Simulation summary

| formula | space group | experiment | method | bulk modulus K [GPa] |
|---|---|---|---|---|
| MnPV | No. 62 | - | r2SCAN+rVV10 | 189 |
| Ba4CrS8Ti | No. 26 | - | r2SCAN | 36 |
| BNaO4Si | No. 9 | - | r2SCAN | 92 |
| Ba2(O2)2·H2O | No. 42 | - | r2SCAN | 45 |
| IrSi2 | No. 12 | - | PBEsol | 195 |
| CoGaY | No. 62 | - | r2SCAN | 80 |
| Rb3InSb2 | Ibam | - | r2SCAN+rVV10 | 14 |
| C49 TiSi2 | Cmcm | TiSi2 (Fddd): bulk modulus 148.9 GPa (single crystal, Hill average of Nakamura's measured elastic constants) | PBEsol | 142 |
| IrO47Zr24 | No. 1 | - | r2SCAN | 189 |
| Ti3As3Te | I-43m | - | PBEsol | 89 |
| NiSbSi4TeZr2 | No. 99 | - | r2SCAN | 56 |
| La2YTaO5Se2 | Cmcm | - | r2SCAN | 106 |